First-principles data

Compound & Space group & Case & Theory & Calculated smallest direct gap [eV] & experimental value \\
\hline
ordered BaS$_{0.5}$Te$_{0.5}$ & #166 & - & HSE06 & 2.726 & - \\
Al$_3$BP$_3$Sb & #38 & - & rSCAN & 1.192 & - \\
BaCdOPo & #186 & - & HSE06 & 1.521 & - \\
AgAuCl$_4$ (silver tetrachloroaurate) & #15 & - & SOGGA11-X & 3.794 & - \\
ZrTi3S8 & R-3m & - & HSE06+D3(BJ) & 0.787 & - \\
magnesium metasilicate post-perovskite & #63 & - & GGA-PBEsol & 4.949 & MgSiO3 (enstatite, Pbca): band gap 8.8 eV (300 K, normal-incidence specular reflectance) \\
HgF2 & Pnma & +2% uniaxial strain along [100] & DD-r2SCANH & 4.061 & - \\
Sr4HfPbO8 & P2/m & +4.5% shear strain between [001] and [010] & evGW0@PBEsol & 3.312 & - \\
AlN (aluminium nitride) & #216 & - & PBE0 & 6.524 & AlN (F-43m): smallest direct gap 5.93 eV (film, spectroscopic ellipsometry) \\
CsYHgBr$_6$ & #149 & at a pressure of 3 GPa & HISS & 3.521 & - \\
BeZnSeTe & #25 & +2.4% uniaxial deformation along [001] & DD-r2SCANH & 2.590 & - \\
MgSc2HfO6 & R3 & - & HSE06 & 6.461 & - \\
Mg$_2$Al$_2$Te$_4$Se & #164 & - & ωB97X & 6.119 & - \\
HfSn$_3$S$_6$Se$_2$ & #166 & - & HSE06 & 1.448 & - \\
ordered AuAl$_{0.5}$Ga$_{0.5}$S$_2$ & #82 & - & GGA-PBEsol & 0.303 & - \\
ordered Cs$_{0.5}$K$_{1.5}$AuSb & #6 & in the unit cell of CsK$_3$Au$_2$As$_2$ & r2SCAN50 & 3.469 & - \\
Sr$_2$SeI$_2$ & #164 & in the unit cell of Sr$_2$TeI$_2$ & rVV10 & 2.846 & - \\
Sc2GaAl2N5 & R-3m & - & LMBJ & 2.428 & - \\
MgBePb$_2$P$_4$ & #82 & - & LDA & 0.216 & - \\
Cu$_2$ZnSiS$_4$ (CZSiS) & #31 & -0.75% equibiaxial strain in (001) & TM & 1.561 & unstrained Cu2ZnSiS4 (wurtz-stannite, Pmn21): smallest direct gap 3.32 eV (300 K) \\
InS (indium(II) sulfide) & #58 & +0.5% equibiaxial strain in (001) & B1WC & 2.601 & unstrained InS (orthorhombic, Pnnm): smallest direct gap 2.58 eV (single crystal, 10 K, optical absorption) \\
K$_2$Cd$_2$OSe$_2$ & #12 & -3% equibiaxial strain in (010) & MS-PBEl & 1.760 & - \\
BaTiO$_3$ (barium metatitanate) & #38 & +2.25% shear deformation between [100] and [001] & r²SCAN & 3.220 & unstrained BaTiO3 (tetragonal, P4mm): smallest direct gap 3.05 eV (single crystal, 298 K, from k^2 extrapolation, optical absorption edge) \\
Sr4PbSe5 & I4/m & on the lattice of Sr4PbS5 & LDA & 2.038 & - \\
CuGaSe$_2$ (CGSe) & #84 & - & LDA & 1.970 & CuGaSe2 (chalcopyrite, I-42d): band gap 1.68 eV \\
ordered In$_{0.125}$Ga$_{0.375}$Al$_{0.5}$Sb & #160 & - & HSE06 & 0.836 & - \\
KBiO$_2$ & #15 & - & HSE06 & 2.656 & - \\
Cd$_2$Mg$_4$S$_5$Se & #160 & - & LDA & 1.682 & - \\
Ga$_4$SnSb$_2$Te & #121 & at a pressure of 4 GPa & r2SCAN+rVV10+SOC & 0.710 & - \\
CsC$_2$O$_2$ & #12 & - & HSE06 & 4.324 & - \\
Li$_2$BiSbO$_4$ & #10 & - & r²SCAN & 1.397 & - \\
FrInSe$_2$ & #166 & - & GGA-PBEsol & 0.862 & - \\